{"formula": "La9Ni5O19", "sg": "Fmm2", "case": "(100) surface", "xc": "r2SCAN", "remark": "may be polar", "specific surface energy [J m-2]": 1.8}
{"formula": "Sc₂AlSi", "sg": "Amm2, no. 38", "xc": "r2SCAN+rVV10", "bulk modulus B [GPa]": 91}
{"formula": "SrBe₃O₄", "sg": "P-62c, no. 190", "measured": "volume = 10.21 Å³/atom (diffraction)", "xc": "r2SCAN+rVV10", "volume [Å³ per atom]": 10}
{"formula": "Chevrel-phase Mo₃Se₄", "measured": "density = 6.8 g/cm³ (X-ray density from lattice parameters)", "xc": "PBEsol", "volumetric mass density [g/cm3]": 6.93, "energy relative to the most stable decomposition products [meV per atom]": 66, "D(E_F) [per eV per atom]": 0.76}
{"formula": "Sr₃Ni₂In₃", "sg": "C2/m, no. 12", "xc": "r2SCAN", "net spin moment [Bohr magnetons per atom]": 0.0}
{"formula": "Mg₅ZnN₄", "sg": "Pmmn, no. 59", "xc": "the study of doping limits (r2SCAN, against HSE06's band edges)", "n-type pinning energy below the CBM [eV]": -0.06, "p-type Fermi level limit above E_v [eV]": 0.95}
{"formula": "In₄As₃Te", "sg": "I-42m, no. 121", "xc": "r2SCAN+rVV10", "volumetric mass density [g/cm3]": 5.43, "energy relative to the most stable decomposition products [meV per atom]": 109, "cohesive energy [eV per atom]": 3.06, "D(E_F) [per eV per atom]": 0.30}
{"formula": "Ba₆Ga₅N", "sg": "R-3c, no. 167", "case": "(11-20) face", "xc": "r2SCAN", "specific surface energy [J m-2]": 0.6}
{"formula": "HfMnSi", "sg": "Pnma, no. 62", "case": "(210) face", "xc": "r2SCAN", "specific surface energy [J m-2]": 2.0}
{"formula": "Sc₆Ni₅Ru", "sg": "Cmmm, no. 65", "case": "(100) face, no spin", "xc": "r2SCAN", "specific surface energy [J m-2]": 1.6}
{"formula": "KZnSb", "sg": "P4/nmm, no. 129", "xc": "r2SCAN+rVV10", "volumetric mass density [g/cm3]": 4.45, "energy relative to the most stable decomposition products [meV per atom]": 40, "cohesive energy [eV per atom]": 2.26, "D(E_F) [per eV per atom]": 0.15}
{"formula": "In2AlSb3", "sg": "I-4m2", "xc": "r2SCAN+rVV10", "shear modulus G [GPa]": 25, "Young modulus [GPa]": 65}